rubidium hydrosulfide [P2<sub>1</sub>/m] / HSEsol / volume: 25.6 Å³ per atom
Cs<sub>3</sub>TaS<sub>2</sub>Se<sub>2</sub> [Fmm2] / GGA-PBEsol / static permittivity: 7.3
Rh3Ag2Sb [P-3m1], -1.2% biaxial strain in the (0001) plane / r²SCAN / lattice constant a: 4.415 Å / lattice constant c: 5.531 Å / density: 11.49 g/cm³ / mean distance to the nearest neighbour: 2.670 Å / shortest distance from Ag to its first shell of neighbours: 2.668 Å / longest distance from Ag to its first shell of neighbours: 3.226 Å
La2Zn2Al4SiGe [Amm2] / r2SCAN+SOC / volume: 19.6 Å³ per atom
Ba<sub>2</sub>LaTaO<sub>6</sub> [R-3], +2.4% axial strain in the [1-100] direction / r²SCAN (remark: doubtful: the cells may differ in a second way, such as a distortion that only some of them made, so their differences needn't come from the stated change) / calculated band gap: 4.09 eV
Mg2YPd3 [P4/mmm] / HSE / calculated band gap: 0.00 eV
Li3TaO4 [C2/m], +2% biaxial strain in the (001) plane / HSE / calculated smallest direct gap: 4.072 eV [experiment: unstrained Li3TaO4 (alloy, Fm-3m): smallest direct gap = 4.95 eV (diffuse reflectance)]
Mg<sub>2</sub>CdHgSe<sub>4</sub> [Pm], +0.5% (100) biaxial strain / r²SCAN / lowest optical phonon at the zone centre (negative if imaginary): 20.37 cm⁻¹
MgAg<sub>2</sub>SnSe<sub>3</sub>Te [Cm] / r²SCAN / hole mass (harmonic mean over directions): 0.219 m_e
LaZrAg2Sb2 [P-3m1] / r²SCAN / density: 7.978 g/cm³ / mean distance to the nearest neighbour: 2.881 Å / lattice constant a: 4.660 Å / lattice constant c: 7.631 Å / mean distance from the Ag site to its 7 nearest neighbours: 2.933 Å
K<sub>2</sub>PbBi<sub>2</sub> [Ibam] / GGA-PBEsol / volume: 42.5 Å³ per atom
palladium ditelluride [Pnnm] / HSE (remark: doubtful: it relaxed to a cell whose proportions differ from the given one's by over 8%; without LO-TO splitting) / top optical phonon: 173 cm⁻¹
Mn<sub>2</sub>CoIn [F-43m], -0.5% (111) biaxial strain / CHGNet 0.3.0 (machine-learned potential) (remark: not the ground state; without LO-TO splitting) / top optical phonon: 203 cm⁻¹
vanadium aluminum carbide MAX phase, -1% axial strain in the [11-20] direction / GGA-PBEsol (remark: without LO-TO splitting) / top optical phonon: 733 cm⁻¹
OsOI<sub>2</sub> [Immm] / rVV10 / energy of formation: -0.64 eV per atom
Lu3RhNi2 [P4/mmm], on the lattice of Sc3RhNi2 / r²SCAN (remark: without LO-TO splitting) / top optical phonon: 187 cm⁻¹
TaAg2In [P2/m] / GGA-PBEsol / lowest optical phonon at the zone centre (negative if imaginary): 12.58 cm⁻¹
HfZr3Br8 [R3m] / HSE06+D3 / volume: 24.9 Å³ per atom
ZrTa<sub>2</sub>C [C2/m] / r²SCAN / volume: 16.3 Å³ per atom
Sb<sub>3</sub>Al<sub>2</sub>N<sub>5</sub> [I-4m2] / HSE / calculated band gap: 0.00 eV
LiAg<sub>2</sub>La<sub>3</sub>O<sub>6</sub> [C2/m] / r2SCAN+D4 / static permittivity: 12.3
Y4RuNi3 [P4/mmm] / r²SCAN / density of states within about 0.2 eV of the Fermi level: 0.525 states/eV per atom
TaAlPt<sub>4</sub> [F-43m] / r2SCAN+rVV10 / density of states within about 0.2 eV of the Fermi level: 0.519 states/eV per atom
InGaS<sub>2</sub> [Cm], in the InGaSe<sub>2</sub> lattice / HSE06+D3(BJ) / calculated smallest direct gap: 2.242 eV